First-principles data

- Bi2Te3, sheet, in-plane ε_xx = ε_yy = +2%: HSE06@PBE calculated minimum direct energy gap 1.654 eV
- InAl2As2Sb [Imm2]: LDA calculated minimum direct energy gap 0.302 eV
- SSeTi [P3m1], using the HfSSe cell parameters: r2SCAN calculated minimum direct energy gap 0.526 eV
- Na3TlF6 [Fm-3m]: HSE06 calculated minimum direct energy gap 5.410 eV
- C2SiTi [P3m1], using the HfSiC2 cell parameters: GW (G₀W₀@PBE) calculated minimum direct energy gap 1.776 eV
- TlGeI3 [Cmcm]: HSE06@PBE calculated minimum direct energy gap 2.403 eV
- Zn2GaAl3O8 [Cm], +2.4% biaxial strain in the (100) plane: PBEsol calculated minimum direct energy gap 2.200 eV
- BC2N [P2221], (010) biaxial strain, ε = -0.8%: PBE0 calculated minimum direct energy gap 4.118 eV
- AlO5YZr [Amm2], external pressure of 6 GPa: PBEsol calculated minimum direct energy gap 3.690 eV
- LiORb [P63/mmc]: HSEsol calculated minimum direct energy gap 4.159 eV
- BaBr6Cs4 [R-3c], uniaxially strained by +2.4% along [11-20]: PBEsol calculated minimum direct energy gap 4.510 eV
- BiSe2Tl [R-3m]: PBEsol0 calculated minimum direct energy gap 1.073 eV
- C4HfSn3 [P-43m]: PBE0@PBE calculated minimum direct energy gap 3.546 eV
- CaC2-type BaO2, (100) biaxial strain, ε = -0.8%: r2SCAN calculated minimum direct energy gap 2.633 eV
- BaHf2O6Sr [P4/mmm], external pressure of 3 GPa: r2SCAN calculated minimum direct energy gap 4.540 eV
- CdHgMg2Te4 [Cm]: HSE06@PBE calculated minimum direct energy gap 1.782 eV
- ordered Al0.5Sc0.5N [C2/m]: revPBE calculated minimum direct energy gap 1.718 eV
- As2In3P [Cmc21]: RPBE+D3(BJ) (remark: doubtful: the gap is so narrow that the bands may be crossed or inverted) calculated minimum direct energy gap 0.074 eV [observed: As2In3P (alloy, F-43m): band gap = 0.7 eV (0 K, transmission edge and photoluminescence)]
- Ge3O8Ti [C2/m]: PBEsol calculated minimum direct energy gap 1.903 eV
- Ba2BiO6Ta [R-3], (0001) in-plane biaxial strain of +1.6%, no out-of-plane cell relaxation: B3LYP+D3(BJ)-ATM calculated minimum direct energy gap 4.070 eV [observed: Ba2BiO6Ta (R-3): band gap = 3.2 eV (film, 40 nm, optical absorption)]
- h-BN [P63/mmc], -2.4% biaxial strain in the (0001) plane: optB88-vdW calculated minimum direct energy gap 3.815 eV [observed: BN (hexagonal (h-BN), P63/mmc): smallest direct gap = 6.45 eV (film, doped, 300 K, photocurrent excitation spectroscopy)]
- ordered Ga0.5Al0.5As [P-4m2], (001) in-plane biaxial strain of -4.5%, no out-of-plane cell relaxation: PBEsol calculated minimum direct energy gap 1.216 eV
- CdHgSe3Zn [P3m1]: HSE06 calculated minimum direct energy gap 0.886 eV
- Ge3Si3N8 [R-3m]: PBEsol calculated minimum direct energy gap 2.717 eV